DFT results

crystal & symmetry & system & functional & remark & result & measured \\
\hline
ordered In0.8Al0.2P & R3m, rhombohedral & - & LDA & - & average volume per atom 24 Å^3/atom & - \\
Pb6S5Se & C2/m, monoclinic & at 4 GPa & PBE & - & average volume per atom 26 Å^3/atom & - \\
CrSi2 & P6422, hexagonal & -0.75% biaxial strain in the (0001) plane & SevenNet-0 (machine-learned potential) & without LO-TO splitting & maximum zone-center phonon frequency (no LO-TO splitting) 354 1/cm & unstrained CrSi2 (P6422): highest zone-centre phonon = 456 cm⁻¹ (single crystal, 295 K, circularly polarised Raman) \\
ordered W0.5Mo0.5Se2 & P-6m2, hexagonal & - & rev-vdW-DF2 & - & calculated bandgap energy 0.8 eV & W0.5Mo0.5Se2 (monolayer, P63/mmc): optical gap = 1.57 eV (monolayer, 300 K, photoluminescence) \\
Pt3Ru3La2B4 & P6/mmm, hexagonal & -1% biaxial strain in the (10-10) plane & PBEsol & - & average volume per atom 14 Å^3/atom & - \\
NiNbSi & F-43m, cubic & at 1.5 GPa & LDA & - & average volume per atom 14 Å^3/atom & - \\
VTa2Zn2O8 & C2/c, monoclinic & - & PBE+U & - & max. atomic spin moment m_s 2.660 Bohr magnetons & - \\
GeSiO4 & Cmmm & +0.75% biaxial strain in the (001) plane & PET-OMat-S (machine-learned potential) & - & lowest q = 0 optical phonon frequency ν_opt (minus sign if imaginary) 147.2 1/cm & - \\